Computed values

Compound & Symmetry & Functional & Result & observed \\
\hline
beryllium fluoride (BeF2) & I-4m2 & DFT (PBE) & formation energy -3.24 eV per atom & BeF2 (P3121): formation enthalpy -1027 kJ/mol, or -3.547 eV/atom (298 K, Kubaschewski thermochemical tables) \\
BeMoB & Cmcm & DFT (r2SCAN) & shear modulus 108 GPa; Young's modulus 278 GPa & - \\
NaCdO & P4/nmm & hybrid DFT (HSE06) & volume 22.2 Å³ per atom & - \\
UReOs & Cmcm & DFT (r2SCAN) & magnetic moment 0.62 μB per atom & - \\
Sc2CSe & P63/mmc & r2SCAN+rVV10 & volume 16.2 Å³ per atom & - \\
SnMgRb2S4 & C2 & hybrid DFT (HSE06) & calculated band gap 3.61 eV & - \\
UBC & Cmcm & DFT (PBE) & formation energy -0.45 eV per atom & - \\
TcBa2NaO6 & Fm-3m & DFT (r2SCAN) & magnetic moment 0.00 μB per atom & - \\